PrLuSe$_3$ (Cmcm) by MS2 (remark: 4f levels left out) -> theoretical least direct gap 1.05 eV
Ag$_2$VI$_3$O$_{11}$ (Pbca) by r2SCAN0 -> theoretical least direct gap 3.53 eV
Ag2PdO2 (Immm) by r2SCAN+D4 -> theoretical least direct gap 1.15 eV
Ba5(BO3)3F (Pnma) by LAK -> theoretical least direct gap 4.36 eV [expt.: optical gap = 5.42 eV (orthorhombic, Sr5(BO3)3F type, single crystal, 80 K, optical absorption)]
hexagonal lanthanum bromide (P6$_3$/m) by optB88-vdW -> theoretical least direct gap 2.96 eV [expt.: optical gap = 5.4 eV (10 K, synchrotron luminescence excitation spectra)]
RuGa2 (Fddd) by PBE0 -> theoretical least direct gap 2.10 eV
diamond (carbon), using the r²SCAN-relaxed structure by QSGW -> theoretical least direct gap 8.03 eV [expt.: smallest direct gap = 7.3 eV (diamond, 298 K)]
YbFe$_2$O$_4$ (R$\bar{3}$m) by HSE06+D3 (remark: D3 may have made this false) -> theoretical least direct gap 1.63 eV [expt.: YbFe2O4 (rhombohedral layered RFe2O4, R-3m): smallest direct gap = 1.4 eV (film, 300 K, optical absorption)]
zinc-blende GaP (F-43m) by LAK -> theoretical least direct gap 2.62 eV [expt.: smallest direct gap = 2.78 eV (298 K, at zone centre)]
Ga4SnS7 (Pc) by HSE06 hybrid DFT -> theoretical least direct gap 3.38 eV [expt.: band gap = 3.1 eV (monoclinic)]
orthorhombic CaZrO3 (Pnma) by rVV10 -> theoretical least direct gap 3.99 eV
Cs$_2$In$_2$(Te$_4$O$_{10}$)(TeO$_3$)$_2$ (P$\bar{1}$), using the r²SCAN-relaxed structure by QSGW -> theoretical least direct gap 6.39 eV
defect chalcopyrite cadmium thiogallate, using the r²SCAN-relaxed structure by DD-r2SCANH with spin-orbit coupling -> theoretical least direct gap 3.85 eV [expt.: smallest direct gap = 3.44 eV (optical absorption)]
defect chalcopyrite HgGa2S4 (I-4) by MS2 -> theoretical least direct gap 1.99 eV [expt.: smallest direct gap = 2.84 eV (thiogallate, 300 K, optical)]
SrSeO$_4$ (strontium selenate) (P2$_1$/c) by optB86b-vdW -> theoretical least direct gap 3.64 eV
tetragonal calcium tungstate by MS2 -> theoretical least direct gap 4.41 eV
orthorhombic bismuth tantalate by B3LYP -> theoretical least direct gap 4.81 eV [expt.: BiTaO4 (P-1): band gap = 2.77 eV (powder, UV-visible diffuse reflectance)]
BiO(IO3) (Pca21), on the r2SCAN+rVV10 structure by r2SCANh -> theoretical least direct gap 3.74 eV
FePS$_3$ (iron phosphorus trisulfide) (C2/m) by r2SCANh -> theoretical least direct gap 1.90 eV
Cs2AgSbCl6 double perovskite (Fm-3m) by rev-vdW-DF2 -> theoretical least direct gap 2.33 eV
GaAs (gallium arsenide) by HSE06 hybrid DFT -> theoretical least direct gap 1.29 eV [expt.: band gap = 1.42 eV (cubic, direct)]
ThOTe (thorium oxytelluride) (P4/nmm) by SCAN -> theoretical least direct gap 0.55 eV [expt.: optical gap = 1.45 eV (at an unstated temperature, by optical absorption, on a single crystal)]
cubic tin telluride, using the r²SCAN-relaxed structure by B3LYP -> theoretical least direct gap 0.76 eV [expt.: band gap = 0.18 eV]
beta-silver telluride by r2SCANh -> theoretical least direct gap 0.22 eV